Simulation summary

SnRuSr2O6 in I4/m (uniaxial [001] strain of +0.5%) was studied in PBEsol, where its volume per atom equals 12.6 A^3/atom.

Ni2Ge in P63/mmc (at 5 GPa) was studied in PBE, where its dilatation ΔV/V equals -2.614 %.

Within PBE+D3(BJ), cubic gallium(III) arsenide (uniaxial [110] strain of +1.6%) (remark: without LO-TO splitting) is found to have an ω_max(Γ) of 268 cm⁻¹. Experimentally, unstrained GaAs (F-43m) has a highest zone-centre phonon of 267.5 cm⁻¹ (zone-centre TO phonon).

Within PBE, MoTiHf2Si4 in Pmmm is found to have a near-Fermi-level density of states (DOS, window half-width ≈ 0.2 eV) of 0.627 states/eV per atom.

Cd2OTe in P3m1 was studied in PBEsol, where its near-Fermi-level density of states (DOS, window half-width ≈ 0.2 eV) equals 0.253 states/eV per atom and its average Fermi velocity equals 3.656 10⁵ m/s.

Within LDA, a two-dimensional (2D) nanosheet of cobalt monotelluride (CoTe) (remark: doubtful) is found to have a near-Fermi-level density of states (DOS, window half-width ≈ 0.2 eV) of 1.183 states/eV per atom.

Within r2SCAN, RuMo in P-6m2 (pressure: 5 GPa) (remark: without LO-TO splitting) is found to have an ω_max(Γ) of 156 cm⁻¹.

TaHfCSi in R3m was studied in MACE-MPA-0 (machine-learned potential) (remark: without LO-TO splitting), where its ω_max(Γ) equals 459 cm⁻¹.

Within PBEsol, a two-dimensional (2D) nanosheet of WSSe (in-plane εxx = εyy = +1.6%) is found to have a calculated VBM–CBM gap of 1.50 eV.

Within PBE, CsCl-type RuSi in Pm-3m (on the lattice of RuAl) is found to have a near-Fermi-level density of states (DOS, window half-width ≈ 0.2 eV) of 0.154 states/eV per atom.

Within r2SCAN+rVV10, niobium(IV) bromide (NbBr4) in C2/m ((100) biaxial strain, ε = +1.5%) is found to have a calculated VBM–CBM gap of 1.03 eV.

SnHfO4 in Cmmm ((001) biaxial strain, ε = +1.6%) was studied in PBEsol, where its a-axis length equals 6.882 Å, its unit-cell edge length b equals 6.934 Å, its c lattice constant equals 3.163 Å, its mass density equals 7.946 g/cc, its mean nearest-neighbour distance equals 2.077 Å and its d_min(Sn–first shell) equals 2.084 Å.

Ag3Li2 in I4/mmm ((001) biaxial strain, ε = +2.4%) was studied in revPBE (remark: doubtful: the k-mesh, or the interpolation on it, may be too coarse), where its near-Fermi-level density of states (DOS, window half-width ≈ 0.2 eV) equals 0.282 states/eV per atom.

Within MEAM (force field), L12 Pt3Ti in Pm-3m ((110) biaxial strain, ε = -0.5%) is found to have a volume per atom of 15.3 A^3/atom. In the lab, unstrained Pt3Ti (Pm-3m) shows a volume of 14.80 Å³/atom (diffraction).

Within SevenNet-l3i5 (machine-learned potential), AgCu2Al2 in R3m is found to have a Hill shear modulus of 33.42 GPa, an E_Hill of 91.36 GPa, an elastic stiffness constant C11 of 152.8 GPa, an elastic stiffness constant C12 of 87.20 GPa, an elastic stiffness constant C13 of 93.12 GPa and an elastic stiffness constant C33 of 182.5 GPa.

Fe4Sr4O11 in Cmmm (uniaxial [001] strain of -1%) was studied in PBEsol, where its near-Fermi-level density of states (DOS, window half-width ≈ 0.4 eV) equals 0.389 states/eV per atom, its spin polarisation near the Fermi level equals -31.14 %, its largest single-site spin moment (m_max) equals 2.751 μB, its elastic strain energy equals 0.881 meV atom⁻¹ and its axial stress under uniaxial loading (tensile positive) equals -2.403 GPa. Experiment gives unstrained Fe4Sr4O11 (orthorhombic oxygen-vacancy-ordered perovskite, Cmmm) an ordered moment of 3.55 μB (powder, for Fe, neutron diffraction).